RPA@r2SCAN predicts that TiRhAs (F-43m) has a ΔEf of -0.92 eV/atom.

HSE06 predicts that Ti6NbMo2Ni3 (Cmmm) has a near-Fermi-level density of states (DOS, window half-width ≈ 0.4 eV) of 0.706 states/eV per atom and a Ti2NbNi–Ti2MoNi mixing energy (P4/mmm endmembers as reference) of 16.74 meV atom⁻¹.

LDA predicts that Pb5CdSe3Te3 (P3m1) has a directional harmonic mean hole mass ⟨1/mh*⟩⁻¹ of 0.190 m_0.

r2SCAN predicts that CuCrSe2 (R3m) (at 15 GPa) has a lowest optical-branch frequency at the BZ center (negative for an imaginary mode) of 96.22 cm⁻¹.

PET-MAD-S 1.6 (machine-learned potential) predicts that Hg3Cd5S5Se3 (P3m1) has a bulk modulus B0 of 54 GPa.

optB88-vdW predicts that BaCaLa2Au (P4/mmm) has a near-Fermi-level density of states (DOS, window half-width ≈ 0.2 eV) of 1.389 states/eV per atom, an arithmetic mean of the Voigt and Reuss shear moduli of 16.29 GPa, a Hill-averaged Young's modulus of 42.97 GPa, a single-crystal elastic constant C11 of 73.83 GPa, a single-crystal elastic constant C12 of 31.52 GPa and a single-crystal elastic constant C13 of 18.26 GPa.

r2SCAN+D3(BJ)-ATM gives K2NaTa3O9 (P-3m1) a ΔEf of -2.94 eV/atom.

PET-OMAD-S (machine-learned potential) gives Hg2GePbBi4 (I-4) an atomic volume of 36.8 A^3/atom.

MEAM (force field) predicts that β-cobalt aluminide (applied [001]–[110] shear of +4.5%) has an E(ε) − E(0) of 10.37 meV atom⁻¹ and a shearing stress (τ) of 6.361 GPa.

HSE06 gives Zr4PdHg (P4/mmm) a near-Fermi-level density of states (DOS, window half-width ≈ 0.2 eV) of 0.593 states/eV per atom.

HSE06 gives Sn3BiSbSe6 (P312) an atomic volume of 29.4 A^3/atom.

Tersoff (force field) predicts that hexagonal-diamond germanium (P6_3/mmc) (initially hexagonal diamond) has an E − E(diamond structure) of 0.000 meV atom⁻¹.

DD-RSH-CAM gives MgCdO2 (I-42d) a calculated band gap of 4.02 eV.

MS-B86bl predicts that Ba2ReH7 (Cm) has a ΔEf of -0.36 eV/atom.

HSE06 predicts that TiMo3B4 (Pmm2) (with the lattice vectors of TiNb3B4) has a calculated band gap of 0.00 eV.

HSEsol gives La5YAu4In2 (I4mm) (on the lattice of La5YAu4Ag2) a calculated band gap of 0.00 eV.

Experimentally, Al2Y (Fd-3m) has a formation enthalpy of -160.4 kJ/mol (Calvet calorimetry). optB88-vdW gives Al2Y (I4/mmm) a ΔEf of -0.31 eV/atom.

PBEsol+SOC predicts that La2Co4Sb3As (Amm2) (remark: doubtful: it includes the strain energy of another functional's geometry) has a LaCo2As2–LaCo2Sb2 mixing energy (I4/mmm endmembers as reference) of 1.871 meV atom⁻¹.

rev-vdW-DF2 predicts that Sr2Ca2Ru4SiGe3 (I4mm) (under biaxial strain of +2.4% in the (001) plane) has a near-Fermi-level density of states (DOS, window half-width ≈ 0.4 eV) of 0.406 states/eV per atom.

HSE12 gives Pt2B (Pnnm) a near-Fermi-level density of states (DOS, window half-width ≈ 0.2 eV) of 0.169 states/eV per atom.

Experiment gives unstrained Cu0.8Ni0.2 (alloy) a band gap of 0 eV (metallic, no gap). HSE06 gives Cu4Ni (C2/m) (with the lattice vectors of Cu4Al) a calculated band gap of 0.00 eV.

PBEsol gives Sc2InAlN4 (Pm) an atomic volume of 13.3 A^3/atom.

PET-OMat-S (machine-learned potential) predicts that Ge3SeTe2 (P3m1) has an atomic volume of 26.8 A^3/atom.

HSE06 gives ScCuAl2 (C2/m) an atomic volume of 16.5 A^3/atom.

HSE06 predicts that GaIn4As3Bi2 (R3m) has a ΔEf of -0.21 eV/atom.

LDA predicts that ScSeO (Cmce) has an atomic volume of 14.7 A^3/atom.

SevenNet-0+D3(BJ) (machine-learned potential) gives HgIn4P4S (R3m) a ΔEf of -0.19 eV/atom.

HISS gives CdSiAsN (I212121) (remark: doubtful: it includes the strain energy of another functional's geometry) a CdSiAs2–CdSiN2 mixing energy (I-42d endmembers as reference) of 218.7 meV atom⁻¹.

PET-OMat-S (machine-learned potential) predicts that Mn2Mo (I4/mmm) has an arithmetic mean of the Voigt and Reuss shear moduli of 54.50 GPa, a Hill-averaged Young's modulus of 147.3 GPa, a single-crystal elastic constant C11 of 206.2 GPa, a single-crystal elastic constant C12 of 151.6 GPa, a single-crystal elastic constant C13 of 127.5 GPa and a single-crystal elastic constant C33 of 261.3 GPa.

When unstrained BaZrO3 (cubic perovskite, Pm-3m) is measured, the smallest direct gap is 5.3 eV (Gamma-Gamma). HSE06 predicts that barium zirconate (BaZrO3) (I4/mcm) (applied [110]–[001] shear of +3%) has a calculated minimum direct band gap of 4.623 eV.

PBEsol predicts that In2SSeTe (Cm) has an arithmetic mean of the Voigt and Reuss shear moduli of 11.63 GPa, a Hill-averaged Young's modulus of 29.76 GPa, a ν (Hill average) of 0.279, a longitudinal wave velocity of the polycrystalline aggregate of 2.705 km s⁻¹ and a transverse acoustic velocity vT in polycrystalline form of 1.497 km s⁻¹.

LDA predicts that PdIn2 (I4/mcm) (under biaxial strain of -0.8% in the (100) plane) has a calculated band gap of 0.00 eV.